Simulation summary

Ag2BaF8 (space group I422) / DFT (PBEsol) (remark: doubtful) / lattice parameter c 11.89 Å
AuSbSr (space group P-6m2), +0.8% uniaxial strain along [11-20] / DFT (r2SCAN) / lattice parameter c 13.27 Å / mass per unit volume 7.911 g cm⁻³ / avg. NN distance rNN 2.970 Å / smallest first-neighbour distance of gold 2.721 Å / longest center-to-vertex distance in the Au coordination polyhedron 2.729 Å / mean strain normal to the load axis -0.230 %
In2MgO6Zn2 (space group R3m), -2% biaxial strain in the (11-20) plane / DFT (r2SCAN) / lattice parameter c 40.71 Å / mass per unit volume 5.811 g cm⁻³ / avg. NN distance rNN 1.982 Å / smallest first-neighbour distance of oxygen 1.905 Å / longest center-to-vertex distance in the O coordination polyhedron 2.218 Å / strain along the (11-20) plane normal 2.222 %
hexagonal zinc telluride (space group P6_3mc), -0.75% biaxial strain in the (10-10) plane / DFT (r2SCAN) / lattice parameter c 7.047 Å / mass per unit volume 5.659 g cm⁻³ / avg. NN distance rNN 2.638 Å / smallest first-neighbour distance of tellurium 2.638 Å / longest center-to-vertex distance in the Te coordination polyhedron 2.644 Å / strain along the (10-10) plane normal 0.551 % [expt.: unstrained ZnTe (F-43m): density 5.636 g/cm³ (300 K); unstrained ZnTe (wurtzite, P63mc): a = 4.31, c = 7.09 Å (298 K)]
AlAsSZn (space group R3m), +1% biaxial strain in the (10-10) plane / DFT (r2SCAN) / lattice parameter c 19.26 Å / mass per unit volume 3.840 g cm⁻³ / avg. NN distance rNN 2.368 Å / smallest first-neighbour distance of aluminum 2.320 Å / longest center-to-vertex distance in the Al coordination polyhedron 2.423 Å / strain along the (10-10) plane normal -0.682 %
AuGaSe2 (space group P4_2/m), -1% biaxial strain in the (110) plane / hybrid DFT (HSE06) / lattice parameter c 6.332 Å / mass per unit volume 5.203 g cm⁻³ / avg. NN distance rNN 2.429 Å / smallest first-neighbour distance of selenium 2.423 Å / longest center-to-vertex distance in the Se coordination polyhedron 2.443 Å
CGeSi6 (space group R3m), +2.4% uniaxial strain along [1-100] / DFT (r2SCAN) / lattice parameter c 36.37 Å / mass per unit volume 2.856 g cm⁻³ / avg. NN distance rNN 2.197 Å / smallest first-neighbour distance of carbon 1.898 Å / longest center-to-vertex distance in the C coordination polyhedron 1.898 Å / mean strain normal to the load axis -0.478 %
PtSSe (space group P3m1) / r²SCAN+D3(BJ) (remark: doubtful: two programs disagree under rVV10) / lattice parameter c 20.68 Å
Al5C3N (space group P6_3mc), -1.5% biaxial strain in the (10-10) plane / DFT (r2SCAN) / lattice parameter c 21.36 Å / mass per unit volume 3.091 g cm⁻³ / avg. NN distance rNN 1.906 Å / smallest first-neighbour distance of aluminum 1.823 Å / longest center-to-vertex distance in the Al coordination polyhedron 2.099 Å / strain along the (10-10) plane normal 0.796 % [expt.: unstrained Al5C3N (P63mc): density 3.039 g/cm³ (X-ray density, X-ray diffraction); unstrained Al5C3N (hexagonal, P63mc): a = 3.287, c = 21.59 Å]
BeCl4Cu2 (space group I-42m), at 16 GPa / hybrid DFT (HSE06) (remark: doubtful: two programs disagree under PBEsol) / lattice parameter c 10.01 Å
ClO3Tl (space group R3m) / DFT (r2SCAN) (remark: doubtful: two programs disagree under PBEsol) / lattice parameter c 8.097 Å [expt.: a = 6.092, c = 8.093 Å (R3m)]
FrLi3S2 (space group P-3m1), -1% biaxial strain in the (10-10) plane / DFT (r2SCAN) / lattice parameter c 6.508 Å / mass per unit volume 2.556 g cm⁻³ / avg. NN distance rNN 2.503 Å / smallest first-neighbour distance of sulfur 2.227 Å / longest center-to-vertex distance in the S coordination polyhedron 2.227 Å
Sr2CuZn (space group R3m), +2.4% uniaxial strain along [11-20] / DFT (r2SCAN) / lattice parameter c 23.84 Å / mass per unit volume 3.825 g cm⁻³ / avg. NN distance rNN 2.854 Å / smallest first-neighbour distance of zinc 2.500 Å / longest center-to-vertex distance in the Zn coordination polyhedron 2.544 Å / mean strain normal to the load axis -0.869 %
MgSe (space group P42/mnm), +1.6% biaxial strain in the (100) plane / DFT (r2SCAN) / lattice parameter c 4.339 Å / mass per unit volume 3.133 g cm⁻³ / avg. NN distance rNN 2.567 Å / smallest first-neighbour distance of selenium 2.567 Å / longest center-to-vertex distance in the Se coordination polyhedron 2.598 Å / strain along the (100) plane normal -3.240 % [expt.: unstrained MgSe (rock salt, Fm-3m): density 4.21 g/cm³]
CsMg4PAs2 (space group P4/mmm), +2% biaxial strain in the (100) plane / DFT (r2SCAN) / lattice parameter c 10.94 Å / mass per unit volume 3.127 g cm⁻³ / avg. NN distance rNN 2.796 Å / smallest first-neighbour distance of phosphorus 2.752 Å / longest center-to-vertex distance in the P coordination polyhedron 2.783 Å / strain along the (100) plane normal -0.525 %
LiNiTe2 (space group R-3m) / DFT (r2SCAN) (remark: doubtful: two programs disagree under PBEsol) / lattice parameter c 20.62 Å
Cs2PoBrCl5 (space group I4mm), +2% biaxial strain in the (100) plane / DFT (r2SCAN) / lattice parameter c 10.90 Å / mass per unit volume 3.799 g cm⁻³ / avg. NN distance rNN 2.890 Å / smallest first-neighbour distance of chlorine 2.615 Å / longest center-to-vertex distance in the Cl coordination polyhedron 2.621 Å / strain along the (100) plane normal -1.072 %
ClF4NO (space group I4cm) / r²SCAN+D3(BJ) (remark: doubtful) / lattice parameter c 10.74 Å
elemental gallium (space group R-3m) / DFT (r2SCAN) (remark: doubtful: two programs disagree under PBEsol) / lattice parameter c 18.38 Å
As2BrIZn4 (space group I-4), -0.8% biaxial strain in the (100) plane / DFT (r2SCAN) / lattice parameter c 11.80 Å / mass per unit volume 4.939 g cm⁻³ / avg. NN distance rNN 2.472 Å / smallest first-neighbour distance of iodine 2.834 Å / longest center-to-vertex distance in the I coordination polyhedron 2.838 Å / strain along the (100) plane normal 0.965 %
oxygen (space group P4_2/mnm), at 1.5 GPa / HSE06+D3 / lattice parameter c 3.354 Å / mass per unit volume 1.693 g cm⁻³ [expt.: O (solid) at ambient pressure: density 1.568 g/cm³ (0 K)]
AgCdGeNaSe4 (space group I-4), +0.5% uniaxial strain along [100] / hybrid DFT (HSE06) / lattice parameter c 10.71 Å / mass per unit volume 4.723 g cm⁻³ / avg. NN distance rNN 2.508 Å / smallest first-neighbour distance of cadmium 2.665 Å / longest center-to-vertex distance in the Cd coordination polyhedron 2.667 Å / mean strain normal to the load axis -0.215 %
Ca2LaNiSr (space group P4/mmm), -1.5% biaxial strain in the (100) plane / DFT (r2SCAN) / lattice parameter c 5.249 Å / mass per unit volume 3.398 g cm⁻³ / avg. NN distance rNN 2.996 Å / smallest first-neighbour distance of strontium 3.897 Å / longest center-to-vertex distance in the Sr coordination polyhedron 4.125 Å / strain along the (100) plane normal 0.935 %
Ruddlesden-Popper Ba2O4Zr (space group I4/mmm), +1% uniaxial strain along [100] / DFT (r2SCAN) / lattice parameter c 13.43 Å / mass per unit volume 5.984 g cm⁻³ / avg. NN distance rNN 2.255 Å / longest center-to-vertex distance in the Ba coordination polyhedron 2.983 Å / mean strain normal to the load axis -0.224 % [expt.: unstrained Ba2O4Zr (I4/mmm): a = 4.205, c = 13.587 Å (diffraction)]
AgLa2Y (space group P4mm) / DFT (r2SCAN) (remark: doubtful) / lattice parameter c 9.001 Å
InSn (space group P4/mmm), -1% uniaxial strain along [100] / DFT (r2SCAN) (remark: doubtful: the k-mesh, or the interpolation on it, may be too coarse) / lattice parameter c 5.273 Å / mass per unit volume 7.238 g cm⁻³ / avg. NN distance rNN 3.168 Å / smallest first-neighbour distance of tin 3.168 Å / longest center-to-vertex distance in the Sn coordination polyhedron 3.469 Å / mean strain normal to the load axis 0.264 %
carbon dioxide (space group R-3m), at 1.5 GPa / HSE06+D3 (remark: doubtful: two programs disagree under rVV10) / lattice parameter c 5.247 Å / ΔV/V -13.48 %
F6InNaRb2 (space group I4/m), +1.2% biaxial strain in the (110) plane / DFT (PBEsol) / lattice parameter c 8.803 Å / mass per unit volume 4.215 g cm⁻³ / avg. NN distance rNN 2.280 Å / smallest first-neighbour distance of indium 2.076 Å / longest center-to-vertex distance in the In coordination polyhedron 2.089 Å / strain along the (110) plane normal -0.690 %
dihafnium sulfide (space group P6_3/mmc), +1.2% uniaxial strain along [11-20] / DFT (r2SCAN) / lattice parameter c 11.71 Å / mass per unit volume 11.05 g cm⁻³ / avg. NN distance rNN 2.624 Å / smallest first-neighbour distance of hafnium 2.624 Å / longest center-to-vertex distance in the Hf coordination polyhedron 2.632 Å / mean strain normal to the load axis -0.328 % [expt.: unstrained Hf2S (P63/mmc): a = 3.377, c = 11.851 Å (powder, X-ray diffraction), density 11 g/cm³ (x-ray)]
BaN2S2Sr4 (space group C2/m) / DFT (r2SCAN) (remark: doubtful: two programs disagree under PBEsol) / lattice parameter c 8.202 Å
Al2InN3 (space group P3m1), +1.5% biaxial strain in the (10-10) plane / DFT (r2SCAN) / lattice parameter c 16.17 Å / mass per unit volume 4.747 g cm⁻³ / avg. NN distance rNN 1.933 Å / smallest first-neighbour distance of indium 2.088 Å / longest center-to-vertex distance in the In coordination polyhedron 2.213 Å / strain along the (10-10) plane normal -1.014 %
BiF6Tl (space group R-3), +1.2% biaxial strain in the (10-10) plane / DFT (PBEsol) / lattice parameter c 15.56 Å / mass per unit volume 5.540 g cm⁻³ / avg. NN distance rNN 2.186 Å / smallest first-neighbour distance of thallium 2.175 Å / longest center-to-vertex distance in the Tl coordination polyhedron 2.178 Å / strain along the (10-10) plane normal -0.375 %